Calculated properties

compound  space group  system  functional  result  experimental value
bromide of Millon's base (BrHg2N)  -  -  DFT (LDA)  theoretical widest gap in the density of states around E_F 0.884 eV; theoretical occupied-unoccupied gap 0.884 eV  -
C6Si5Sn  #25  bismuth atom occupying a tin lattice site, 1/6 substitution  DFT-HSE06  theoretical widest gap in the density of states around E_F 1.594 eV; theoretical occupied-unoccupied gap 0.000 eV  -
Hg4SeTe3  Pmn21  neutral Te vacancy (site 2 of 2), 32-atom cell  HISS  theoretical widest gap in the density of states around E_F 0.852 eV; theoretical occupied-unoccupied gap 0.852 eV  -
La4O12Zr3  #148  -  PBE0  theoretical widest gap in the density of states around E_F 6.306 eV; theoretical occupied-unoccupied gap 6.306 eV  -
orthorhombic HgO  -  cobalt atom occupying a mercury lattice site, 1/16 substitution  RS-DDH  theoretical widest gap in the density of states around E_F 1.752 eV; theoretical occupied-unoccupied gap 1.752 eV; net magnetic moment of the simulation cell (spin only) 3 μ_B; largest local magnetic moment (spin contribution) 2.533 μ_B  undoped HgO (Pnma): band gap = 2.2 eV
CaFNSr  #160  -  DFT-PBEsol  theoretical widest gap in the density of states around E_F 1.827 eV; theoretical occupied-unoccupied gap 1.827 eV  -
Hg7BiO8  Cm  far pair  optPBE-vdW  theoretical widest gap in the density of states around E_F 1.083 eV; theoretical occupied-unoccupied gap 1.083 eV  -
chalcopyrite ZnGeP2  I-42d  -  GW (G0W0@r2SCAN)  theoretical widest gap in the density of states around E_F 1.653 eV; theoretical occupied-unoccupied gap 1.653 eV  band gap = 2.2 eV (chalcopyrite, 298 K)
PbHfO3  R3c  -  RS-DDH  theoretical widest gap in the density of states around E_F 4.441 eV; theoretical occupied-unoccupied gap 4.441 eV  PbHfO3 (perovskite, Pbam): band gap = 3.4 eV (optical measurement)
InGa5PAs5  Pm  -  B3PW91  theoretical widest gap in the density of states around E_F 1.545 eV; theoretical occupied-unoccupied gap 1.545 eV  -
O2Ti-II  #60  scandium atom occupying a titanium lattice site, 1/16 substitution  DFT-HSE06  theoretical widest gap in the density of states around E_F 4.139 eV; theoretical occupied-unoccupied gap 0.000 eV  O2Ti (Pbcn): band gap = 3.18 eV (powder, nanostructure, valence-loss EELS and UV-VIS diffuse reflectance)
NaBiTi2O6  P4mm  neutral Bi interstitial, 30-atom cell  DFT-PBEsol  theoretical widest gap in the density of states around E_F 1.341 eV; theoretical occupied-unoccupied gap 0.000 eV  undoped Na0.5Bi0.5TiO3 (alloy, R3c): optical gap = 3.03 eV (ceramic, direct-gap Tauc extrapolation, UV-visible Tauc plot)